1. Li7SbO6 (R3): r²SCANh theoretical band gap 5.60 eV
2. strontium zirconium titanium oxide (Sr4Zr3TiO12) (P4/mmm): G0W0 with spin-orbit coupling theoretical band gap 3.87 eV
3. copper zinc indium selenide (Cu2ZnIn2Se5) (Cm): HSE06 theoretical band gap 0.74 eV
4. Cs3Sn2I7 (I4/mmm): G0W0 with spin-orbit coupling theoretical band gap 1.26 eV
5. ZnGaAlS4 (I-4): HSE06 theoretical band gap 4.08 eV
6. Sc3Hf2Sb3 (P63/mcm): r²SCAN theoretical band gap 0.00 eV
7. NiAsO3 (P1): HSE06 theoretical band gap 4.18 eV
8. lanthanum palladium selenide (La2PdSe3) (Pnma): HSE06 theoretical band gap 0.77 eV
9. RbY(SeO3)2 (Pnma): HSE06 theoretical band gap 5.74 eV
10. cesium terbium sulfide (CsTbS2) (P63/mmc): HSE06 (remark: 4f levels left out) theoretical band gap 3.10 eV
11. Sn2Sb2Te5 (P-3m1): HSE06 theoretical band gap 0.65 eV
12. barium gold oxide (BaAuO2) (C2/m): r²SCANh theoretical band gap 2.47 eV
13. mercury cadmium sulfide (HgCd2S3) (Cc): DD-r²SCANH with spin-orbit coupling theoretical band gap 1.75 eV
14. NiZnAl4 intermetallic (I41/amd): r²SCAN theoretical band gap 0.00 eV
15. barium strontium titanium oxide (BaSr3Ti4O12) (P4/mmm): r²SCAN+rVV10 theoretical band gap 2.23 eV; vs experimental value: Ba0.25Sr0.75TiO3 (alloy, Pm-3m): band gap 3.4 eV (film, UV-vis spectrophotometry)
16. lithium calcium aluminum nitride (LiCaAl3N4) (I41/a): HSE06 theoretical band gap 4.26 eV
17. KSmS2 (R-3m): HSE06 (remark: 4f levels left out) theoretical band gap 3.18 eV
18. Zn5TeSe4 (I-4m2): HSE06 theoretical band gap 2.07 eV
19. calcium cadmium zinc selenide (CaCdZn2Se4) (I-4): r²SCAN+rVV10 theoretical band gap 1.85 eV
20. Sm3AlS6 (Cmc21): HSE06 (remark: 4f levels left out) theoretical band gap 3.04 eV
21. cesium silver gallium fluoride (Cs2AgGaF6) (Fm-3m): HSE06+D3 theoretical band gap 4.90 eV
22. lithium zinc indium telluride (LiZn2InTe4) (I-42m): HSE06 theoretical band gap 2.26 eV
23. barium silver tin sulfide (BaAg2SnS4) (I222): HSE06 with spin-orbit coupling theoretical band gap 1.32 eV; vs experimental value: band gap 1.77 eV (orthorhombic, single crystal)
24. Ba4Ag3Zn intermetallic (Pmm2): r²SCAN+rVV10 theoretical band gap 0.00 eV
25. Ag3Al intermetallic (Fm-3m): r²SCAN theoretical band gap 0.00 eV
26. Cu2CdSnTeSe3 (Cm): HSE06 theoretical band gap 0.58 eV
27. calcium zirconium oxide (Ca3Zr2O7) (Cmcm): HSE06 theoretical band gap 5.04 eV
28. InAl7N8 (Cm): TASK theoretical band gap 4.60 eV
29. cadmium aluminum oxide (Cd4Al6O13) (I-43m): r²SCAN+rVV10 theoretical band gap 2.69 eV
30. potassium mercury tin selenide (K2HgSnSe4) (I-42m): HSE06 theoretical band gap 2.41 eV; vs experimental value: K2HgSnSe4 (tetragonal): band gap 2.01 eV
31. yttrium indium oxide (Y3InO6) (R-3): HSE06 theoretical band gap 5.20 eV; vs experimental value: Y1.5In0.5O3 (alloy, Ia-3): band gap 4.7 eV (film, UV-vis transmission)
32. calcium magnesium arsenide (CaMg2As2) (P-3m1): DD-r²SCANH with spin-orbit coupling theoretical band gap 2.19 eV